Cd3MgS3Se in P3m1 (at 3 GPa) was studied in LDA (remark: without LO-TO splitting), where its ω_max(Γ) equals 355 cm⁻¹.
Within MACE-MPA-0 (machine-learned potential), Zn2Hg3CdSe6 in P1 is found to have a K_0 of 44 GPa.
Within WC, CdLiCsTe2 in I-4m2 is found to have an average electron effective mass of 0.16 m_0.
ZnCo2TiGe2 in P-3m1 was studied in LDA, where its formation energy per atom equals -0.38 eV per atom.
Zr2ScN3 in Immm was studied in PET-MAD-S 1.6 (machine-learned potential), where its formation energy per atom equals -2.10 eV per atom.
calcium titanium oxide (CaTiO3) in R-3 was studied in PBEsol, where its lowest Γ-point phonon frequency excluding acoustic modes (imaginary reported as negative) equals 186.6 cm⁻¹, its average ε_∞ equals 4.744, its mean long-wavelength refractive index equals 2.178 and its birefringence Δn (n_e − n_o) equals -0.241. Experiment gives CaTiO3 (Pnma) an electronic permittivity of 5.7 (single crystal, infrared reflectivity fit). Experiment gives CaTiO3 (perovskite, Pnma) a refractive index of 2.34 (mean index). Experiment gives CaTiO3 (perovskite, orthorhombic, Pnma) a size of the birefringence of 0.002 (single crystal, at 589 nm).
BiTlMgCl6 in P312 (-1.2% biaxial strain in the (11-20) plane) was studied in RS-DDH, where its theoretical energy gap equals 5.47 eV.
InAlK2O4 in P2/m was studied in SevenNet-0 (machine-learned potential), where its V/N equals 13.3 Å³ per atom.
Within optB88-vdW, WC-type molybdenum phosphide (+1.2% shear strain between [11-20] and [0001]) (remark: without LO-TO splitting) is found to have an ω_max(Γ) of 398 cm⁻¹. As measured, unstrained MoP (P-6m2) has a highest zone-centre phonon of 409 cm⁻¹ (single crystal, Raman at room temperature).
Al7As5Sb2 in I-4m2 was studied in PET-OMat-S (machine-learned potential), where its C44 equals 45.41 GPa, its Poisson's ratio from the Hill-averaged bulk and shear moduli equals 0.256, its Vickers hardness (empirical model) equals 5.387 GPa, its longitudinal sound speed in the polycrystalline material equals 5.369 km s⁻¹, its S-wave velocity of the polycrystalline material equals 3.074 km s⁻¹ and its Debye temperature (elastic) equals 346.1 K.
Bi6Ga5In in P3m1 (-3% biaxial strain in the (0001) plane, other dimensions held) was studied in r2SCAN, where its strain energy per atom equals 20.04 meV atom⁻¹ and its mean in-plane stress (negative in compression) equals -3.373 GPa.
SnSrN2 in I-42d was studied in HSE06, where its theoretical energy gap equals 2.26 eV.